| Compound | Space group | Case | measured | Functional | Remark | Computed minimum vertical gap between the valence and conduction bands [eV] |
|---|---|---|---|---|---|---|
| rhombohedral CsGeCl3 | - | r2SCAN+rVV10 optimized structure | - | G0W0@r2SCAN | - | 3.44 |
| Ce3Ga3Ge2O10S3 | P-62c, no. 190 | - | - | HSEsol | - | 2.87 |
| orthorhombic perovskite SrHfO3 | Pnma, no. 62 | - | SrHfO3 (Pnma): band gap = 6.1 eV (film, spectroscopic ellipsometry) | PBE+D3 | - | 4.24 |
| bixbyite-type Tm2S3 | - | - | - | vdW-DF2 | 4f levels left out | 2.43 |
| Fe2BP3O12 | P63/m, no. 176 | after r2SCAN+U structural relaxation | - | PBE0 | - | 4.93 |
| SiS2-type BeCl2 | - | - | - | r2SCAN+D4 | - | 7.40 |
| InF3 | R-3c, no. 167 | structure from r2SCAN relaxation | band gap = 8.2 eV | G0W0@PBE | - | 8.02 |
| 3R-InSe | - | - | smallest direct gap = 1.35 eV (rhombohedral) | vdW-DF-cx | - | 0.30 |
| CdCl2-type CoCl2 | R-3m, no. 166 | at the r2SCAN+U+rVV10 geometry | optical gap = 3.35 eV (single crystal, charge-transfer absorption edge) | TASK | - | 1.32 |
| LiNb3O8 | P21/c, no. 14 | - | band gap = 3.89 eV (powder, optical absorption edge) | HSE06+D3 | - | 4.81 |
| tetragonal BiOBr | - | - | smallest direct gap = 3.0 eV (293 K, optical absorption) | vdW-DF-cx | - | 2.30 |
| GdScS3 | Pnma, no. 62 | - | band gap = 2.1 eV (optical band gap) | rVV10 | - | 1.13 |
| β-RuP4 | P-1 | on the r2SCAN structure | band gap = 0.64 eV (h, triclinic, powder, 400 to 550 K, thermal gap, twice the resistivity activation energy, resistivity vs temperature) | CAM-B3LYP | - | 4.91 |
| layered perovskite Sr2RuO4 | I4/mmm | - | - | r2SCANh | - | 1.06 |
| triphylite (LiFePO4) | - | after r2SCAN+U structural relaxation | - | CAM-B3LYP | - | 7.69 |
| MgBr2 | P-3m1, no. 164 | - | band gap = 8.2 eV | r²SCAN | - | 5.27 |
| KSb | P21/c | - | band gap = 0.9 eV | PBE0 | - | 1.84 |
| alpha-Bi2O2(SeO3) | - | - | - | r2SCANh | - | 4.25 |
| corundum-type Mg4Ta2O9 | P-3c1, no. 165 | - | - | HSE | - | 6.02 |
| NaSb | P21/c, no. 14 | r2SCAN+rVV10 optimized structure | band gap = 0.82 eV | CAM-B3LYP | - | 3.47 |
| α-Bi2O3 | P21/c, no. 14 | structure from r2SCAN relaxation | Bi2O3 (β, tetragonal, P-421c): band gap = 2.58 eV | G0W0@PBE | - | 3.54 |
| chalcopyrite CdSiAs2 | - | - | band gap = 1.55 eV (chalcopyrite, at Γ) | RPBE | - | 0.32 |
| Cs2NaBiCl6 | Fm-3m, no. 225 | - | - | revPBE+D3 | - | 3.97 |
| Ba3GeS5 | Pnma | on the r2SCAN+rVV10 structure | band gap = 3.0 eV (orthorhombic, single crystal) | LC-ωPBE | - | 8.32 |